DFT results

tantalum vanadium silicide TaVSi in P-62m, no. 189, neutral hydrogen interstitial, 27-atom cell by PBEsol → density of states within about 0.4 eV of the Fermi energy 0.894 states/eV per atom, spin polarization near the Fermi level -1.00 %, net spin magnetization integrated over the cell 0.852 Bohr magnetons, largest on-site spin moment 0.112 Bohr magnetons
ordered Ge0.4Si0.6 in C2/c, no. 15, (110) facet, 9.4 Å film, hydrogen-capped by LDA → E_vac − E_VBM 4.85 eV
W3NbS6Se2 in P3m1, no. 156, neutral niobium monovacancy, 48-atom cell, from the pure elements by LDA (remark: doubtful: it includes the strain energy of another functional's geometry) → formation enthalpy 5.90 eV
Li3ClI2 in Imm2, no. 44 by HSE12s → calculated direct gap E_g,dir 5.258 eV
intermetallic VWSn in I4/mmm, no. 139, (110) facet, 8.9 Å film by r2SCAN → density of states within about 0.2 eV of the Fermi energy 0.676 states/eV per atom, spin polarization near the Fermi level -15.87 %, largest on-site spin moment 1.465 Bohr magnetons
cubic dimagnesium silicide by HISS → calculated maximum bandgap in the neighbourhood of the Fermi energy 0.726 eV, calculated E_gap (HOMO-LUMO) 0.726 eV; vs experiment: band gap 0.77 eV (extrapolated to 0 K)
hafnium platinum sulfide Hf2PtS6 in C2/m, no. 12 by GLLB-SC → average electron effective mass 1.22 m₀
strontium palladium antimonide Sr3Pd4Sb4 in Immm, no. 71, neutral antimony monovacancy (5-fold site), 33-atom cell by r2SCAN → mean outward displacement of first-shell atoms from the defect site -0.596 Å, largest displacement of a host atom 1.983 Å
hafnium silicide Hf5Si3 in P-31m, no. 162, lanthanum-for-hafnium substitution (15-fold site), 1 in 30 by PBEsol → substitution energy E_sub 1.43 eV
intermetallic TiNb2Mo4Ag in C2/m, no. 12 by HSE06 → average volume per atom 16.2 A^3/atom
scandium iron silicide ScFeSi, (100) thin film, about 10 Å thick (on the ordered crystal's own axes), with Mn for the outermost Fe by r2SCAN (remark: doubtful: the cell isn't fully relaxed) → calculated band gap 0.00 eV
ScSH in P-6m2, no. 187, (11-20) facet, 6.9 Å film by WC → CBM depth below vacuum 3.68 eV
GeSb4S7 in P-3m1, no. 164, aluminum-for-germanium substitution, 1 in 4 by HSE06 → calculated maximum bandgap in the neighbourhood of the Fermi energy 0.437 eV, calculated E_gap (HOMO-LUMO) 0.000 eV
ordered Ag3In0.5Al0.5 in R-3, no. 148, (11-20) facet, 7.6 Å film by SOGGA → work function φ 4.31 eV
lithium yttrium sulfide LiYS2 in I41/amd, no. 141 by PBEsol → theoretical density 3.350 g/cm³, mean nearest-neighbor separation 2.690 Å, cell parameter a 5.379 Å, c 10.96 Å, average bond length from Y to its 6 closest atoms 2.692 Å
MgCd2STe2 in Cm by PET-MAD-S 1.6 (machine-learned potential) → K_0 43 GPa